La2O3 in P-3m1 | r2SCAN+D4 | V/N 16 Å3/atom [observed: La2O3 (Ia-3): volume = 18.62 Å³/atom (diffraction)]
intermetallic W3Ag in P2/m, no. 10 | PET-OMAD-S (machine-learned potential) | V/N 16 Å3/atom
intermetallic La3Co2Ga2 in Pbcm, no. 57 | GGA-PBE | V/N 22 Å3/atom
AlBSb2 in R3m, no. 160 | LDA | V/N 23 Å3/atom